Calculated properties

rhombohedral ScGaO3 (R3c, no. 161) by DFT (r2SCAN) → E_f -2.92 eV per atom
YNbO4 (P21) by DFT-PBEsol → E_f -3.20 eV per atom
monoclinic W3GeSi5 (C2, no. 5) by DFT (LDA) (remark: doubtful: it includes the strain energy of another functional's geometry) → E_f -0.28 eV per atom
monoclinic Ge4S2SeTe (Pm, no. 6) by DFT (LDA) (remark: doubtful: it includes the strain energy of another functional's geometry) → E_f -0.22 eV per atom
orthorhombic Ti2GeO6 (C222, no. 21) by DFT-PBEsol → E_f -2.59 eV per atom
orthorhombic VPdNi (Imm2, no. 44) by DFT-PBE → E_f -0.23 eV per atom
trigonal Sr3Zn6Sb5As (P31m, no. 157) by PET-OMAD-S (machine-learned potential) → E_f -0.50 eV per atom
GaAs by DFT-PBE → E_f -0.35 eV per atom [measured: formation enthalpy -87.8 kJ/mol (at 298 K, by tin solution calorimetry)]
hexagonal Ge3C (P-6m2, no. 187) by revPBE (remark: doubtful: it includes the strain energy of another functional's geometry) → E_f 0.58 eV per atom
tetragonal CoNi2Si6 (I4/mmm, no. 139) by DFT-PBEsol → E_f -0.53 eV per atom
TlGaSeS (Fmmm) by PET-OMAD-S (machine-learned potential) → E_f -0.57 eV per atom
trigonal Zn6SeS2Te3 (P31m, no. 157) by DFT-PBEsol → E_f -0.53 eV per atom
YAlO3 (R32) by DFT (LDA) (remark: doubtful: it includes the strain energy of another functional's geometry) → E_f -3.48 eV per atom [measured: YAlO3 (perovskite, Pnma): formation enthalpy -1813.4 kJ/mol (298 K)]
hexagonal WMoS2Te2 (P-6m2, no. 187) by rSCAN (remark: doubtful: it includes the strain energy of another functional's geometry) → E_f -0.47 eV per atom
monoclinic HfTaTiVSi8 (Cm, no. 8) by RPBE (remark: doubtful: it includes the strain energy of another functional's geometry) → E_f -0.34 eV per atom
monoclinic ordered In0.25Ga0.75S (Pm, no. 6) by WC (remark: doubtful: it includes the strain energy of another functional's geometry) → E_f -0.57 eV per atom